Within PBE0@PBE, S3 Se1 Zn4 (P3m1) (-1% (0001) biaxial strain) is found to have a calculated band gap of 3.21 eV.
In the lab, InN (Fm-3m) shows a bulk modulus of 163 GPa (rock-salt, high-pressure phase, zero-pressure value, energy-dispersive XRD). rock-salt InN (Fm-3m) was studied in SCAN, where its B_0 equals 197 GPa.
Within SevenNet-0 (machine-learned potential), Ba3 Hf1 O9 Zr2 (Cmmm) is found to have a VRH shear modulus G of 90.68 GPa and an E_Hill of 227.7 GPa.
Within MACE-MPA-0 (machine-learned potential), C1 In2 S1 (P3m1) (+1% (0001) biaxial strain) (remark: without LO-TO splitting) is found to have a highest optical phonon frequency at Γ of 440 cm-1.
When NiSi2 (Fm-3m) is measured, the volume is 13.17 Å³/atom (diffraction). Within DFT-PBEsol, NiSi2 (nickel disilicide) (Fm-3m) is found to have a volume of 13.2 Å3/atom.
Within PBE+D3(BJ), Re1 S2 Se2 W1 (P-6m2) is found to have a volume of 18.7 Å3/atom.
Within MACE-MPA-0 (machine-learned potential), Hf1 O4 Sn1 (P-4m2) (with the lattice vectors of HfTiO4) is found to have a c11 of 435.1 GPa, a c12 of 324.2 GPa, a c13 of 114.0 GPa, a c33 of 317.3 GPa and a c44 of -76.79 GPa.
SnO2 (tin dioxide) (I4/m) ([001] axis strained by +1.6%, remaining dimensions unchanged) was studied in PET-OMat-S (machine-learned potential), where its E_strained − E_unstrained equals 3.159 meV/atom and its uniaxial tensile stress (negative in compression) equals 3.931 GPa.
A freestanding sheet of In2Te3 (indium(III) telluride) was studied in PBE+D4, where its vacuum work function equals 5.34 eV.
Co3 Ni2 Pt2 (I4/mmm) was studied in DFT-PBE, where its formation energy from the elements equals -0.03 eV per atom.
As2 Ba1 Cu2 (I4/mmm) was studied in DFT-r2SCAN, where its volume equals 20.8 Å3/atom.
Au5 Pt6 Zn1 (P-6m2) (+1.6% biaxial strain parallel to (10-10), zero out-of-plane strain) was studied in DFT-PBEsol, where its density of states within about 0.4 eV of the Fermi energy equals 0.553 states/eV per atom, its E_strained − E_unstrained equals 11.34 meV/atom and its average in-plane stress (tensile positive) equals 6.959 GPa.
Mn1 Mo1 P3 Ta1 (R3) was studied in AM05 (remark: doubtful: it includes the strain energy of another functional's geometry), where its formation energy from the elements equals -0.67 eV per atom.
Al5 As5 B2 Sb2 (R3m) was studied in DFT-PBEsol, where its hole eff. mass (directional harmonic avg.) equals 0.280 m_0.
As measured, unstrained CdTe (F-43m) has a highest zone-centre phonon of 141 cm⁻¹ (Raman scattering). CdTe (cadmium telluride) (uniaxial strain ε = +0.5% along [001]) was studied in DFT-PBE (remark: without LO-TO splitting), where its highest optical phonon frequency at Γ equals 145 cm-1.
Within DFT-r2SCAN, Ag1 In1 (C2/m) (-3.6% biaxial strain parallel to (001), zero out-of-plane strain) is found to have a lowest ω_opt(Γ) (< 0 if imaginary) of 64.23 cm-1.
Within DFT (LDA), ZnSnN2 (zinc tin nitride) (P-6m2) is found to have a density of states within about 0.2 eV of the Fermi energy of 0.244 states/eV per atom.
Within DFT-PBE, Ag1 Cl5 Li4 (R-3m) ([11-20] axis strained by +2%, remaining dimensions unchanged) is found to have an E_strained − E_unstrained of 0.935 meV/atom and a uniaxial tensile stress (negative in compression) of 0.982 GPa.
Within DFT-PBE, Ca1 La1 O6 Sn2 (R32) is found to have a crystallographic density D_x of 5.961 g/cm^3, a mean nearest-neighbour distance of 2.195 Å, a lattice constant a of 5.886 Å, a lattice parameter c of 14.27 Å and an average Ca-site bond length (3 nearest neighbors) of 2.335 Å.
C2 Mn1 O6 (P21/c) was studied in r²SCAN+D3(BJ), where its net spin moment equals 0.33 μB per atom.
Within DFT-PBE, a freestanding sheet of Mo1 Re1 S4 (in-plane ε_xx = ε_yy = +0.8%) (remark: doubtful: the average over energy may be far from the value at the Fermi level itself, and can even change the other way) is found to have a density of states within about 0.2 eV of the Fermi energy of 0.574 states/eV per atom.
WPt (P4/mmm) (-3% uniaxial strain along [110]) was studied in DFT-PBE, where its avg. transverse strain ε_T equals 1.236 %.
Bi2 Ge1 Se2 Te2 (R3m) was studied in PET-MAD-S 1.6 (machine-learned potential), where its lowest ω_opt(Γ) (< 0 if imaginary) equals 31.75 cm-1.
Within SevenNet-0 (machine-learned potential), Ba2TiZrO6 (P4/mmm) is found to have a formation energy from the elements of -3.18 eV per atom.